Task: estimate the HSEsol result for Al3AsSb2 [Imm2].
Answer: calculated direct band gap 1.733 eV

Q: What does LDA give for a two-dimensional (2D) nanosheet of ordered AlTe0.25Se0.25S0.5?
A: The calculated direct band gap is 1.392 eV.

Q: What does GW (G0W0 from LDA) give for fluorite hafnium oxide?
A: The calculated direct band gap is 5.626 eV.
Experimentally, HfO2 (phase not stated) has a smallest direct gap of 5.9 eV.

Task: estimate the HSE06@PBE result for a two-dimensional (2D) nanosheet of BN (boron nitride).
Answer: calculated direct band gap 6.134 eV

Task: estimate the SCAN result for WGeO4 [R-3m].
Answer: calculated direct band gap 2.501 eV

Task: estimate the PBEsol result for CaHF (calcium hydride fluoride) [F-43m] (constrained to the CdHF lattice).
Answer: calculated direct band gap 4.962 eV

Q: What does HSE06@PBE give for ordered Sn0.5Ge0.5O2 [I-4m2] (-1.2% uniaxial strain parallel to [001])?
A: The calculated direct band gap is 3.292 eV.

Q: What does HSE06@PBE give for MgSnN2 [I-42d]?
A: The calculated direct band gap is 1.971 eV.
As measured, MgSnN2 (alloy, Fm-3m) has a band gap of 2.3 eV.

Task: estimate the HSE06@PBE result for ordered Sn0.2Si0.8C [P3m1].
Answer: calculated direct band gap 3.487 eV

Task: estimate the PBE result for Mg2TiSiO6 [R3].
Answer: calculated direct band gap 3.416 eV

Q: What does GLLB-SC give for ordered SnS0.5Se0.25Te0.25 [Pm] (+1% (100) biaxial strain, out-of-plane dimension fixed)?
A: The calculated direct band gap is 1.248 eV.

Task: estimate the GLLB-SC result for ordered Sn1.5Ge1.5N4 [C2].
Answer: calculated direct band gap 1.753 eV

Q: What does MS2 give for defect chalcopyrite mercury gallium selenide (+1.5% [001] uniaxial strain, lateral dimensions fixed)?
A: The calculated direct band gap is 1.343 eV.
When unstrained HgGa2Se4 (thiogallate, I-4) is measured, the smallest direct gap is 1.95 eV (300 K, optical).

Q: What does HSEsol give for sinoite (disilicon dinitride oxide) (under an applied pressure of 4 GPa)?
A: The calculated direct band gap is 6.774 eV.

Q: What does mBJ give for Ca2BiTaO6 [Pmm2]?
A: The calculated direct band gap is 3.082 eV.

Task: estimate the PBE result for cubic perovskite cesium calcium chloride (+3% (110) biaxial strain, out-of-plane dimension fixed).
Answer: calculated direct band gap 5.295 eV